DFT results

r²SCAN predicts that YFe3 (R-3m) has a net moment of 1.64 μB per atom. Measurements on YFe3 (R-3m) find a saturation moment per atom of 1.31 μB.
HSE06@PBE predicts that YGaAlN3 (Cm) (-0.75% uniaxial strain along [001]) has a theoretical smallest direct gap of 3.745 eV.
PBE+D3(BJ) predicts that Ga4N3P (P-6m2) has a theoretical smallest direct gap of 0.205 eV.
PET-OMat-S (machine-learned potential) predicts that Sc3In2Ga3 (P-6m2) has a volume of 21.7 Å³ per atom.
PBE+D3(BJ) gives NbS2 (P-3m1) (with the lattice vectors of PtS2) a density of states within about 0.2 eV of the Fermi level of 0.903 states/eV per atom, a mean Fermi velocity of 3.193 10⁵ m/s, a shear modulus (Hill average) of 42.05 GPa, a Young's modulus (Hill average) of 110.0 GPa, an elastic constant C11 of 131.8 GPa and an elastic constant C12 of 46.57 GPa.
TPSS predicts that Pb4HgS5 (I-4m2) (remark: doubtful) has a mean electron mass of 1.04 electron masses.
DFT-LDA gives NbWMo2 (P2/m) a density of states within about 0.2 eV of the Fermi level of 0.463 states/eV per atom and a mean Fermi velocity of 7.541 10⁵ m/s.
GGA-PBEsol gives Hf3Ti2Ga3 (P63/mcm) (biaxial ε∥ = +1.6%, (0001) plane) a lattice constant a of 7.908 Å, a lattice constant c of 5.322 Å, a density of 9.682 g/cm³, a mean distance to the nearest neighbour of 2.734 Å, a shortest distance from Hf to its first shell of neighbours of 2.760 Å and a longest distance from Hf to its first shell of neighbours of 3.341 Å.
PBE+D3 gives GaAlP2 (P3m1) (uniaxial strain ∥ [11-20]: +0.75%) a hole mass (harmonic mean over directions) of 0.314 m_e, an energy relative to the unstrained cell of 0.460 meV/atom and a uniaxial stress, positive in tension of 0.945 GPa.
GFN1-xTB (tight binding) gives an isolated sheet of TiWS2Se2 (remark: doubtful: the cell isn't fully relaxed) a density of states within about 0.2 eV of the Fermi level of 0.924 states/eV per atom.
optB88-vdW gives MoReS2Se2 (P3m1) a volume of 19.5 Å³ per atom.
GGA-PBE predicts that half-Heusler VNiAs has a density of states within about 0.2 eV of the Fermi level of 0.937 states/eV per atom, a mean Fermi velocity of 1.395 10⁵ m/s, a spin polarisation near the Fermi level of 80.54 % and a largest spin moment on one atom of 1.657 μB.
GGA-PBE gives HfGeO4 (Cmmm) (with the lattice vectors of TiGeO4) a static permittivity of 17.1.
DFT-LDA gives NiCo2Si6 (P-3m1) (remark: doubtful: it includes the strain energy of another functional's geometry) an energy of formation of -0.59 eV per atom.
GGA-PBE predicts that an isolated sheet of ZrSn3S4Se4 has a mean distance to the nearest neighbour of 2.637 Å, a height between the outermost atoms of 3.430 Å, a lattice constant a of 3.767 Å, a lattice constant b of 13.14 Å and a mean distance from the Zr site to its 6 nearest neighbours of 2.660 Å.
GGA-PBE gives Cd3GaN (Pm-3m) a bulk modulus of 61 GPa.
MACE-MPA-0 (machine-learned potential) gives PtNiGa2 (P4/mmm) (-1.2% biaxial strain in the (001) plane) (remark: doubtful: it relaxed to a cell whose proportions differ from the given one's by over 8%) a volume of 13.8 Å³ per atom.
rVV10 predicts that TaNb3N4 (C2) (remark: doubtful: the k-points may have missed a band edge, or a crossing of bands) has a mean electron mass of 0.50 electron masses.
GGA-PBEsol gives Ga8SnGeO16 (P-1) (biaxially strained by -3% in the (010) plane, cell otherwise fixed) (remark: doubtful: two programs disagree under PBEsol) an energy relative to the unstrained cell of 29.12 meV/atom.
WC gives SnGeO4 (Cmmm) (+1% uniaxial strain along [001]) (remark: doubtful: it includes the strain energy of another functional's geometry) an energy relative to the unstrained cell of 2.757 meV/atom.
r2SCAN+rVV10 predicts that Mo4S2Se3Te3 (P3m1) has a theoretical band gap of 0.00 eV.
GGA-PBEsol predicts that Sn3C2Ge (P3m1) (at 6 GPa) has a density of states within about 0.4 eV of the Fermi level of 0.189 states/eV per atom.
GGA-PBE predicts that Ga2CS (R3m) (-1% uniaxial strain along [0001]) has a volume of 16.5 Å³ per atom.
MACE-MPA-0 (machine-learned potential) predicts that Sc5AlN6 (R3) (remark: doubtful) has an energy of formation of -1.73 eV per atom.